Calculated properties

PBE+D3(BJ) run on Sn2S3Se (space group Pm), +1% biaxial strain in the (100) plane finished: cell volume per atom = 23.4 Å³ per atom
PBE+D3(BJ) run on nevskite (bismuth monoselenide) (space group P-3m1, trigonal), +1% (0001) biaxial strain finished: cell volume per atom = 29.3 Å³ per atom; vs measured: unstrained BiSe (Fm-3m): volume 26.87 Å³/atom (diffraction)
DFT-PBE run on RuCo2NiSi8 (ruthenium cobalt nickel silicide) (space group R3m, rhombohedral), +2% (10-10) biaxial strain finished: cell volume per atom = 13.8 Å³ per atom
DFT-PBEsol run on TaW2Mo3 (space group Pm) finished: cell volume per atom = 15.8 Å³ per atom
PET-OMat-S (machine-learned potential) run on HfTi3Si4 (hafnium titanium silicide) (space group P2_1/m, monoclinic) finished: cell volume per atom = 15.5 Å³ per atom
DFT-PBE run on CoCu2 (space group Fm-3m) finished: cell volume per atom = 14.1 Å³ per atom
MACE-MPA-0 (machine-learned potential) run on Cd4MnSe5 (space group R3m), at 2 GPa finished: cell volume per atom = 28.1 Å³ per atom
DFT (r2SCAN) run on ZrTiInC (zirconium titanium indium carbide) (space group P-6m2, hexagonal) finished: cell volume per atom = 16.8 Å³ per atom
DFT-PBE run on SrMn2As2 (space group P-3m1) finished: cell volume per atom = 22.5 Å³ per atom
DFT-PBEsol run on Sn6Si5C (space group P3m1, trigonal) finished: cell volume per atom = 24.9 Å³ per atom
DFT-PBEsol run on rock salt zinc oxide (space group Fm-3m, cubic) finished: cell volume per atom = 9.8 Å³ per atom; vs measured: ZnO (P63mc): volume 11.90 Å³/atom (293 K, diffraction)
DFT-PBEsol run on zinc chloride (space group Pna2_1, orthorhombic), under uniaxial strain of -1.6% in the [010] direction finished: cell volume per atom = 25.1 Å³ per atom; vs measured: unstrained ZnCl2 (P21/c): volume 25.33 Å³/atom (diffraction)